Formula & Symmetry & experimental value & Theory & V/N [Å³/atom] \\
\hline
Zn$_{2}$Ca$_{2}$S$_{3}$O & Pmm2 & - & WC & 17.6 \\
platinum gallium silicide (Pt$_{2}$GaSi) & P2$_{1}$/m & - & r2SCAN meta-GGA & 15.5 \\
B2 TiCo & Pm-3m & - & PET-OMat-S (machine-learned potential) & 13.3 \\
Ga$_{5}$N$_{3}$As$_{2}$ & C2 & - & r2SCAN meta-GGA & 15.2 \\
strontium vanadium zinc fluoride (SrVZnF$_{6}$) & P312 & - & DFT (PBEsol) & 14.3 \\
LiBa2Sr2Bi3O12 & Fmmm & - & r2SCAN meta-GGA & 15.0 \\
mercury zinc telluride (Hg$_{3}$ZnTe$_{4}$) & Pc & - & r2SCAN meta-GGA & 33.7 \\
intermetallic RuRh$_{2}$Co & P4/mmm & - & MACE-MPA-0 (machine-learned potential) & 13.5 \\
iron ruthenium phosphide (FeRuP$_{2}$) & C2 & - & PET-OMat-S (machine-learned potential) & 12.9 \\
intermetallic Ca$_{3}$PtAl$_{3}$Sn$_{2}$ & P$\bar{6}$2m & - & r2SCAN meta-GGA & 22.5 \\
intermetallic PtNi$_{2}$ & C2/m & - & DFT (PBEsol) & 12.1 \\
intermetallic MgZr$_{6}$Sn & P$\bar{6}$m2 & - & DFT (PBEsol) & 21.6 \\
Zr4CN3 & P4/mmm & - & r²SCAN+D3(BJ) & 12.2 \\
Ni$_{2}$Co$_{2}$TiZr$_{3}$Ge$_{4}$ & Pm & - & HSE06 hybrid DFT & 14.9 \\
InKSbH & R3m & - & r2SCAN meta-GGA & 29.3 \\
FeCo4Ni2 & Cm & - & PET-OMat-S (machine-learned potential) & 10.9 \\
intermetallic Ta$_{3}$In & P4/mmm & - & r²SCAN+rVV10+SOC & 18.5 \\
tungsten hafnium sulfide (WHf$_{2}$S$_{6}$) & P$\bar{3}$1m & - & DFT-LDA & 19.3 \\
NaAgAlBS4 & C2 & - & MACE-MPA-0 (machine-learned potential) & 19.6 \\
intermetallic Re$_{6}$Fe$_{6}$Al$_{3}$Ga & Fmm2 & - & DFT (PBEsol) & 13.0 \\
intermetallic VPd$_{5}$ & Cmmm & - & MEAM (force field) & 14.6 \\
BiAg$_{4}$Sb$_{3}$O$_{4}$S$_{4}$ & I4mm & - & r²SCAN+D3(BJ) & 16.8 \\
Cu$_{3}$CaGe$_{4}$O$_{12}$ & Im$\bar{3}$ & - & MACE-MPA-0 (machine-learned potential) & 9.9 \\
CaAu2AgAl2 & P-3m1 & - & MACE-MPA-0 (machine-learned potential) & 19.9 \\
intermetallic Sr$_{2}$Pt$_{2}$In & C2/c & volume = 24.86 Å³/atom (diffraction) & r2SCAN meta-GGA & 25.2 \\
MoTaS$_{2}$Se$_{2}$ & P2/m & - & rev-vdW-DF2 & 19.9 \\
AlGa$_{3}$PAs$_{3}$ & Pmm2 & - & PET-OMat-S (machine-learned potential) & 23.0 \\
palladium platinum silver oxide (Pd$_{2}$PtAgO$_{6}$) & Cmmm & - & DFT (PBEsol) & 11.4 \\
V4SnC2Se & P-6m2 & - & DFT (PBEsol) & 12.5 \\
intermetallic YCdGa & Cmcm & - & r2SCAN meta-GGA & 22.4 \\
intermetallic CaCu$_{4}$Al$_{8}$ & I4/mmm & - & r2SCAN meta-GGA & 15.1 \\
strontium rhodium palladium phosphide (SrRhPdP$_{2}$) & I$\bar{4}$m2 & - & r2SCAN meta-GGA & 17.1 \\